Simulation summary

We ran rev-vdW-DF2 on Cs2Se8Sn3Zn [P2_12_12_1] and found that its formation energy is -0.67 eV per atom. When delafossite palladium cobaltate is calculated with r2SCAN+D3, the formation energy is -1.08 eV per atom. We ran DFT (LDA) on Pb2O3 [P21/c] and found that its formation energy is -1.21 eV per atom. In the lab, Pb2O3 (P21/c) shows a formation enthalpy of -491.7 kJ/mol (298 K). We ran DFT-PBE on Ba3O15Sr2Ti5 [C2/m] and found that its formation energy is -3.11 eV per atom. When zirconium germanate (ZrGeO4) [I4_1/a] is calculated with LAK, the formation energy is -2.82 eV per atom. When NASICON-type O12P3RbTi2 is calculated with MS2, the formation energy is -2.66 eV per atom. We ran revPBE+D3 on AsCNb2 MAX phase and found that its formation energy is -0.75 eV per atom. When BaCuFTe [P4/nmm] is calculated with rev-vdW-DF2, the formation energy is -2.01 eV per atom. When PrB6 [Pm-3m] is calculated with r2SCAN+D3, the formation energy is -0.56 eV per atom. When nickel monoboride (NiB) [Cmcm] is calculated with AM05, the formation energy is -0.32 eV per atom. In experiments on it, the formation enthalpy is -46 kJ/mol (quoted from thermochemical reference data). We ran HSEsol on CdCl2-type ferrous chloride and found that its formation energy is -1.29 eV per atom. In the lab, it shows a formation enthalpy of -341.8 kJ/mol (lawrencite, 298 K). When calcite-type magnesium carbonate is calculated with BLYP, the formation energy is -2.09 eV per atom. Experiment gives it a formation enthalpy of -1095.8 kJ/mol (magnesite, 298.15 K).